First-principles data

Task: estimate the r2SCAN result for AlY2TeSeBr3Cl2 (C2).
Answer: mean atomic volume 34.0 Å³/atom

Task: estimate the r2SCAN result for PdLi2Si (P63/mmc).
Answer: mean atomic volume 15.6 Å³/atom

Q: What does r2SCAN give for MoTi2B (Cmcm)?
A: The mean atomic volume is 13.3 Å³/atom.

Task: estimate the r2SCAN result for Sc2GeS5 (P-1).
Answer: mean atomic volume 21.8 Å³/atom

Q: What does r2SCAN+rVV10 give for Pd3P4S2 (P21/c)?
A: The mean atomic volume is 17.7 Å³/atom.

Q: What does r2SCAN give for Zn5CuPd3 (C2/m)?
A: The mean atomic volume is 13.7 Å³/atom.

Q: What does r2SCAN+rVV10 give for Cd2Ge2As3P (C2)?
A: The mean atomic volume is 24.2 Å³/atom.

In the lab, Li2Si2O5 (Pbcn) shows a volume of 11.06 Å³/atom (diffraction).
Q: What does r2SCAN give for Li2Si2O5 (Pbcn)?
A: The mean atomic volume is 11.0 Å³/atom.